Simulation summary

Formula  Symmetry  Case  measured  Method  V/N [Å3/atom]
hexagonal Ta4ZnPbC2  No. 187  -  -  PET-OMAD-S (machine-learned potential)  15
monoclinic Ba2Ir2Al7Cd  No. 10  -  -  HSE06  22
Ti2Co3Ga  R-3m  -  -  r2SCAN  13
cadmium germanium phosphide chalcopyrite  -  +1.6% biaxial strain in the (110) plane  unstrained CdGeP2 (I-42d): volume 22.15 Å³/atom (diffraction)  HSE06  23